Computed values

When In2Mo5O10 in P-1 is calculated with r2SCAN, the density is 5.92 g/cm³, the energy above competing phases is 97 meV/atom, the cohesive energy is 5.38 eV/atom and the states at Fermi level is 0.12 per eV per atom.
We ran r2SCAN on PtSnSi in F-43m and found that its volume is 19.5 Å³ per atom.
We ran r2SCAN on Ta48Ge15Se in P1 and found that its formation energy is -0.32 eV per atom.
When Rh4Ge3Sb6Se3 in R-3 is calculated with r2SCAN+rVV10, the volume is 22.5 Å³ per atom.
We ran r2SCAN+rVV10 on gallium(III) sulfide (Ga2S3) in P-3m1 and found that its formation energy is -0.75 eV per atom. Experiment gives Ga2S3 (Cc) a formation enthalpy of -516 kJ/mol (298 K, thermochemical tables).
When the (011) surface of BiAsO3 in P-1 is calculated with r2SCAN, the surface energy is 0.24 J/m².
When tristrontium silicate (Sr3SiO5) in P4/ncc is calculated with HSE06, the volume is 14.8 Å³ per atom. Experimentally, it has a volume of 14.44 Å³/atom (diffraction).
We ran derived from HSE06, and from the study of doping limits (r2SCAN+rVV10, against HSE06's band edges) on KInGe4Se9S in C2 and found that its span between the two doping limits is 0.43 eV.
We ran r2SCAN+rVV10 on VAlSi30C32 in P-43m and found that its volume is 10.4 Å³ per atom.
When Hg36O35(O3) in C2 is calculated with HSE06, the theoretical least direct gap is 3.02 eV, the theoretical band gap with spin-orbit coupling is 3.03 eV, the density is 9.53 g/cm³ and the energy above competing phases is 31 meV/atom.
When NaH2S3 in P1 is calculated with r2SCAN+rVV10, the volume is 19.2 Å³ per atom.
We ran r2SCAN on Sc4C2SI in R-3m and found that its shear modulus is 71 GPa and its Young's modulus is 174 GPa.
When Ir13O26(O2) in P2/m is calculated with r2SCAN, the theoretical band gap is 0.00 eV.
We ran r2SCAN on magnesium selenite (MgSeO3) in Pnma and found that its bulk modulus is 94 GPa.
When Hf2Tl2N in P-3m1 is calculated with r2SCAN, the density is 13.58 g/cm³, the energy above competing phases is 203 meV/atom, the cohesive energy is 4.95 eV/atom and the states at Fermi level is 0.64 per eV per atom.
When Ti2Ni4AlGe in P4/mmm is calculated with r2SCAN, the density is 7.19 g/cm³, the energy above competing phases is 73 meV/atom, the cohesive energy is 4.99 eV/atom and the states at Fermi level is 0.79 per eV per atom.
When Er6IrI10 in P-1 is calculated with r2SCAN+rVV10, the formation energy is -1.45 eV per atom.
When La3Mg3HfTaO12 in Ia-3 is calculated with HSE06, the theoretical least direct gap is 5.98 eV.
When VNi3 in P21/m is calculated with r2SCAN, the net magnetic moment is 0.00 μB per atom.
When perovskite lanthanum tungsten nitride is calculated with r2SCAN, the volume is 13.0 Å³ per atom.
When SiC in P21 is calculated with HSE06, the theoretical band gap is 3.25 eV. As measured, SiC (hexagonal, P63mc) has a band gap of 2.86 eV (single crystal, 300 K, indirect, optical absorption).
We ran r2SCAN on the (011) surface of CuP15 in P21 and found that its surface energy is 0.10 J/m².
When CsMg4B3N6 in P-1 is calculated with r2SCAN, the mean surface energy of the equilibrium shape is 0.28 J/m², the share of the equilibrium shape on its main form of face is 77 %, the flatness of the equilibrium shape is 6.35, the elongation of the equilibrium shape is 1.23, the sphericity of the equilibrium shape is 0.52 and the formation energy of a 5 nm particle is -0.952 eV per atom.
We ran r2SCAN on Mg3Cu3Ga8 in Immm and found that its density is 5.98 g/cm³, its energy above competing phases is 31 meV/atom, its cohesive energy is 2.95 eV/atom and its states at Fermi level is 0.20 per eV per atom.